crystal  symmetry  case  measured  functional  calculated energy gap [eV]
Na₂CaGeCl₆  R3  -2.25% (0001) biaxial strain, out-of-plane dimension fixed  -  HSE06  5.07
Ca₄As₂HI  R3̄m  -  -  HISS  2.46
TiSi₂C₃  P3m1  at p = 20 GPa  -  evGW0@r2SCAN  1.71
rock-salt calcium polonide  -  -  -  HSE06  2.11
CdSiF₆  R3̄  -  -  evGW@r2SCAN  10.60
Ti5GaAl4  P4/mmm  -  -  r2SCAN  0.00
palladium tin antimonide PdSnSb₂  Cmmm  -  -  optB88-vdW  0.00
potassium lithium antimonide KLi₂Sb  R3m  -  -  B3LYP  1.44
rhombohedral aluminium carbide  -  uniaxial strain ∥ [112̄0]: +1%  unstrained Al4C3 (R-3m): band gap 2.3 eV (single crystal, optical absorption)  GW (G0W0@HSE06)  2.15
Na2InGaH4  Amm2  +2.4% uniaxial strain along [001], other dimensions held  -  PBEsol+D3  0.91
tetragonal strontium titanium oxide  I4/mcm  -  band gap 3.26 eV (perovskite, single crystal, 3 K, optical absorption)  r2SCAN  2.31
Rh-Cd compound RhCd  P2₁3  at the lattice parameters of RhSn  -  HSE03  0.00
Ga₃AlAsN₃  Pm  -  -  HSE06  0.00
gallium scandium aluminum nitride Ga₂Sc₂AlN₅  R3m  at p = 12 GPa  -  DD-r2SCANH  1.96
GaY₂BP₄  Pm  at the lattice parameters of GaIn₂BP₄  -  HSE06  0.62
cesium hydrogen sulfide (CsHS)  P2₁/m  -  -  HSE06  4.24
Ag₂GeTe₃  Cmc2₁  at the lattice parameters of Ag₂SiTe₃  unstrained Ag2GeTe3 (phase not stated): band gap 0.25 eV (existence of the compound disputed)  HSE06  0.76
rubidium yttrium chloride Rb₃YCl₆  R3̄  -  -  HSE06  6.45
sodium niobium sulfide NaNbS₂  P6₃/mmc  at the lattice parameters of NaNbSe₂  -  HSE06@PBE  0.65
Ga₄NAs₂Sb  I4̄2m  at p = 0.5 GPa  -  r2SCAN  0.64
Ni-Sn compound Ni₃Sn  P6₃/mmc  -  band gap 0 eV (metallic, no gap)  SCAN+rVV10  0.00
potassium thallium oxide KTlO₂  R3̄m  -  -  GW (G0W0@r2SCAN)  2.05
ruthenium nickel silicide Ru₃NiSi₂  P4̄m2  -  -  HSE06  0.00
lanthanum calcium tin oxide La₂CaSnO₆  R3̄  at the lattice parameters of La₂PbSnO₆  -  HSEsol  4.92
Pd-Ni-Sn compound PdNiSn₄  R3̄m  at the lattice parameters of CoNiSn₄  -  r2SCAN+rVV10  0.00
zircon-type lutetium vanadate  I4₁/amd  -  band gap 3.79 eV (normal-incidence reflectance maximum)  DD-r2SCANH  5.46
ZrOHI  R3̄m  -  -  HSE06+D3(BJ)  2.98
Ca₃Zn₃BiAs₂H₃  R3  at the lattice parameters of Ca₃Zn₃BiSb₂H₃  -  DD-RSH-CAM  1.68
In₂GaAlAs₃P  Cm  -  -  HSE06  1.27
manganese nickel palladium oxide MnNiPdO₆  P312  -  -  PBEsol+SOC  0.44
ZnMn₄S₂Te₃  R3m  -  -  LDA  0.00
Co3IrSb4Te4  R3  -  -  HSE06  0.90